{"formula": "TiPd2", "sg": "I4/mmm", "xc": "DFT (PBEsol)", "density of states within about 0.2 eV of the Fermi level [states/eV per atom]": 0.691, "mean Fermi velocity [10⁵ m/s]": 3.303, "Drude plasma energy (mean over directions) [eV]": 4.482, "Drude plasma energy (in the basal plane) [eV]": 4.990, "Drude plasma energy (along c) [eV]": 3.233, "resistivity times mean free path, ρλ (mean over directions) [10⁻¹⁶ Ω m²]": 11.14}
{"formula": "TiTaRu2", "sg": "P4/mmm", "xc": "DFT-LDA", "density of states within about 0.2 eV of the Fermi level [states/eV per atom]": 0.756, "mean Fermi velocity [10⁵ m/s]": 3.556}
{"formula": "Zr4CN3", "sg": "P4/mmm", "xc": "DFT (PBEsol)", "resistivity from phonons at 300 K (in the basal plane) [μΩ cm]": 14.53, "resistivity from phonons at 300 K (along c) [μΩ cm]": 14.72, "electron-phonon coupling constant λ": 0.612, "electrons' mean free path at 300 K [nm]": 6.279}
{"formula": "HfSiC2", "sg": "R3m", "case": "-1.2% (0001) biaxial strain", "xc": "DFT (r2SCAN)", "theoretical band gap [eV]": 1.53}
{"formula": "VW", "sg": "Pm-3m", "xc": "PET-OMAD-S (machine-learned potential)", "transverse speed of sound in a polycrystal [km/s]": 2.114, "elastic Debye temperature [K]": 293.3}
{"formula": "W2Ta", "sg": "P-3m1", "xc": "DFT (r2SCAN)", "volume [Å³/atom]": 16.5}
{"formula": "LiMgAgSn", "sg": "F-43m", "xc": "DFT (PBEsol)", "volume [Å³/atom]": 18.3}
{"formula": "Ga2AlN3", "sg": "I-4m2", "case": "+1% (001) biaxial strain", "experiment": "Ga2AlN3 (alloy, P63mc): band gap = 4.09 eV (film, photoluminescence peak)", "xc": "hybrid DFT (HSE06)", "theoretical band gap [eV]": 3.72}